tetragonal ordered W0.75Mo0.25O3 (P4), (100) biaxial strain, ε = -3.6%
functional: HSE06@PBE
computed band gap: 2.38 eV

hexagonal ZrSiC2 (P63mc)
functional: DFT (PBE)
computed band gap: 0.75 eV

ZrTi3O8 (P2), -1.6% uniaxial strain along [001]
functional: r2SCAN meta-GGA
energy relative to the unstrained cell: 2.200 meV/atom
uniaxial stress, positive in tension: -4.062 GPa

platinum(IV) selenide (PtSe2), two-dimensional (2D) nanosheet
functional: DFT (PBE)
lowest optical phonon at the zone centre (negative if imaginary): 170.1 cm⁻¹

ZrPb2O6 (C222)
functional: DFT (PBE)
formation energy: -1.39 eV/atom

HgInGaTe4 (I-4)
functional: r2SCAN meta-GGA
lowest optical phonon at the zone centre (negative if imaginary): 39.14 cm⁻¹

Mo2ReS5Se (P3m1), +1.8% shear strain between [1-100] and [0001]
functional: PBE+D3(BJ)
net magnetic moment: 0.06 μB/atom

AlInGa2S6 (R3), +3.6% shear strain between [0001] and [1-100]
functional: PBE+D3(BJ)
mean electron effective mass: 0.12 m_e

tetragonal GaSiTaO6 (P42nm), at 7.5 gigapascals
functional: TPSS
mean electron effective mass: 0.87 m_e

rhombohedral TiVSi2 (R-3m)
functional: DFT (PBEsol)
density of states within about 0.2 eV of the Fermi level: 0.670 states/eV per atom
mean Fermi velocity: 2.796 10⁵ m/s
Drude plasma energy (mean over directions): 3.219 eV
Drude plasma energy (in the basal plane): 3.579 eV
Drude plasma energy (along c): 2.337 eV
resistivity times mean free path, ρλ (mean over directions): 14.81 10⁻¹⁶ Ω m²

trigonal Sn2PbS3 (P-3m1)
functional: DFT (PBEsol)
formation energy: -0.49 eV/atom

Sc2Ge2Se5 (P-3m1)
functional: HSE06 hybrid DFT
computed smallest direct gap: 1.196 eV

rhombohedral Ge9Si5 (R3m), (0001) biaxial strain, ε = -0.8%
functional: DFT (PBEsol)
volume: 21.4 Å³/atom

trigonal ordered In0.5Ga0.5P (P3m1), (0001) biaxial strain, ε = -1.2%
functional: r2SCAN meta-GGA
remark: without LO-TO splitting
highest zone-center phonon frequency: 364 cm-1
observed: unstrained In0.5Ga0.5P (alloy, F-43m): highest zone-centre phonon 372 cm⁻¹ (infrared transmission)

Ru2PtNiAl4 (Pm)
functional: MACE-MPA-0 (machine-learned potential)
remark: doubtful: it relaxed to a cell whose proportions differ from the given one's by over 8%
shear modulus (Hill average): 37.45 GPa
Young's modulus (Hill average): 103.1 GPa

rhombohedral Ag5PBr2 (R-3m)
functional: MACE-MPA-0 (machine-learned potential)
volume: 23.1 Å³/atom

trigonal CdNbSb2 (P3m1)
functional: DFT (PBE)
density: 6.605 g/cm³
mean distance to the nearest neighbour: 2.783 Å
lattice constant a: 4.628 Å
lattice constant c: 6.082 Å
mean distance from the Nb site to its 4 nearest neighbours: 2.832 Å

rhombohedral Rh3Si2Se2 (R-3m)
functional: SevenNet-l3i5 (machine-learned potential)
formation energy: -0.30 eV/atom

AgSrAs (P42/mmc)
functional: PET-OMAD-S (machine-learned potential)
shear modulus (Hill average): 11.44 GPa
Young's modulus (Hill average): 31.17 GPa
elastic constant C11: 117.0 GPa
elastic constant C12: 11.51 GPa
elastic constant C13: 18.92 GPa
elastic constant C33: 41.33 GPa

trigonal NbMoN2 (P3m1)
functional: PET-OMat-S (machine-learned potential)
bulk modulus: 238 GPa

NiSi2 (Fm-3m)
functional: DFT (PBE)
remark: without LO-TO splitting
highest zone-center phonon frequency: 314 cm-1

Sn2PtSSe5, two-dimensional (2D) nanosheet, in-plane ε_xx = ε_yy = +4.5%
functional: PBE0@PBE
remark: doubtful
electron affinity: 4.45 eV

delafossite AuAlO2 (R-3m)
functional: WC
remark: doubtful
density of states within about 0.2 eV of the Fermi level: 0.045 states/eV per atom

monoclinic Co10Pd5Ni (Pm)
functional: DFT (PBEsol)
net magnetic moment: 1.27 μB/atom

InGaSe2, sheet, +3.2% uniaxial strain along a shortest lattice vector
functional: DFT-LDA
computed smallest direct gap: 1.173 eV

hexagonal CdIn2GeO6 (P-6m2)
functional: WC
density of states within about 0.2 eV of the Fermi level: 0.078 states/eV per atom

orthorhombic NbCr2Si6 (C222), +2% equibiaxial strain in (001), other strain components zero
functional: TPSS
computed band gap: 0.00 eV

WReS4 (P-6m2)
functional: DFT (PBEsol)
density of states within about 0.2 eV of the Fermi level: 0.541 states/eV per atom
spin polarisation near the Fermi level: 15.61 %
largest spin moment on one atom: 0.366 μB

orthorhombic Cu2NiSn (Amm2), +0.75% strain applied along the [100] axis
functional: PET-OMAD-S (machine-learned potential)
volume: 13.3 Å³/atom
observed: unstrained Cu2NiSn (Fm-3m): volume 13.26 Å³/atom (diffraction)

AlB2-type NbB2 (P6/mmm), -2% uniaxial strain along [0001]
functional: DFT (PBEsol)
volume: 9.0 Å³/atom

Fe4SbAs (P4mm), -3.6% biaxial strain in the (110) plane
functional: DFT (PBEsol)
lattice constant a: 3.768 Å
lattice constant c: 5.647 Å
density: 8.734 g/cm³
mean distance to the nearest neighbour: 2.411 Å
shortest distance from Fe to its first shell of neighbours: 2.382 Å
longest distance from Fe to its first shell of neighbours: 2.780 Å

monoclinic Hf2TiVO8 (P2/m), shear strain of +1.5% between the [001] and [010] directions
functional: SevenNet-0 (machine-learned potential)
energy relative to the unstrained cell: 0.638 meV/atom
shear stress: 1.175 GPa